{"compound": "Zn₂GdSiGe", "space_group": "P4/nmm, No. 129", "method": "PBEsol", "V/N [A^3/atom]": 17.7}
{"compound": "RuRh3Al4", "space_group": "P4/mmm", "method": "MACE-MPA-0 (machine-learned potential)", "V/N [A^3/atom]": 13.5}
{"compound": "HgFe₈", "space_group": "I4/mmm, No. 139", "method": "PBEsol", "V/N [A^3/atom]": 12.3}
{"compound": "Sn₂Pb₄Se₃Te₃", "space_group": "Cm, No. 8", "system": "at a pressure of 1.5 GPa", "method": "CHGNet 0.3.0 (machine-learned potential)", "V/N [A^3/atom]": 30.6}
{"compound": "YNa₂SbTe₄", "space_group": "P2/m, No. 10", "method": "r2SCAN", "V/N [A^3/atom]": 31.8}
{"compound": "Pd₂B", "space_group": "I4/mcm, No. 140", "method": "r2SCAN", "V/N [A^3/atom]": 11.7, "experiment": "Pd2B (Pnnm): volume = 12.47 Å³/atom (diffraction)"}
{"compound": "Ga₃Ni₁₂Ir", "space_group": "P4/mmm, No. 123", "method": "MACE-MPA-0 (machine-learned potential)", "V/N [A^3/atom]": 11.6}
{"compound": "C₂As₂F₁₂N₂Te₄", "space_group": "P2₁/c, No. 14", "system": "at a pressure of 4 GPa", "method": "rVV10", "V/N [A^3/atom]": 16.0}
{"compound": "MoRe₃O₁₂", "space_group": "Pmmm, No. 47", "method": "MACE-MPA-0 (machine-learned potential)", "V/N [A^3/atom]": 13.8}
{"compound": "Co₃Mo₃Nb", "space_group": "P-6m2, No. 187", "system": "-1.5% uniaxial strain parallel to [11-20]", "method": "PET-OMat-S (machine-learned potential)", "V/N [A^3/atom]": 13.5}
{"compound": "Al₃Pu", "space_group": "Pm-3m, No. 221", "method": "r2SCAN", "remark": "not the ground state", "V/N [A^3/atom]": 19.4}
{"compound": "TiBi2FeO6", "space_group": "R3", "method": "r2SCAN", "V/N [A^3/atom]": 12.7}
{"compound": "TiIn₂BiTe₆", "space_group": "Cm, No. 8", "method": "rev-vdW-DF2", "V/N [A^3/atom]": 31.2}
{"compound": "Pt₃VS₃Se₅", "space_group": "P3m1, No. 156", "method": "r2SCAN+D3(BJ)", "V/N [A^3/atom]": 20.1}
{"compound": "Mg2LaTaO6", "space_group": "R-3", "system": "at 2.5 GPa", "method": "r2SCAN", "V/N [A^3/atom]": 12.7}
{"compound": "Ag₆CuSb₂", "space_group": "P-62m, No. 189", "method": "PET-OMat-S (machine-learned potential)", "V/N [A^3/atom]": 20.1}
{"compound": "Al₃CuPtIr", "space_group": "Pmm2, No. 25", "method": "BEEF-vdW", "V/N [A^3/atom]": 16.9}
{"compound": "CaInVF6", "space_group": "P312", "method": "PET-OMat-S (machine-learned potential)", "V/N [A^3/atom]": 18.6}
{"compound": "Ga₃Hf₂", "space_group": "P-1, No. 2", "method": "PBEsol", "remark": "doubtful: it relaxed to a cell whose proportions differ from the given one's by over 8%", "V/N [A^3/atom]": 17.7, "experiment": "Ga3Hf2 (Fdd2): volume = 17.53 Å³/atom (diffraction)"}
{"compound": "Pd₄Os₃", "space_group": "C2/m, No. 12", "method": "HSE06", "V/N [A^3/atom]": 14.3}
{"compound": "Th₂NAsO", "space_group": "P3m1, No. 156", "method": "r2SCAN", "V/N [A^3/atom]": 19.9}
{"compound": "IrNdP", "space_group": "I4₁md, No. 109", "method": "SevenNet-l3i5 (machine-learned potential)", "V/N [A^3/atom]": 20.1}
{"compound": "Ag₂AsOF₅", "space_group": "Imm2, No. 44", "method": "SevenNet-0+D3(BJ) (machine-learned potential)", "V/N [A^3/atom]": 17.4}
{"compound": "Cr₅Si", "space_group": "Cmmm, No. 65", "system": "at a pressure of 5 GPa", "method": "r2SCAN", "remark": "doubtful", "V/N [A^3/atom]": 11.8}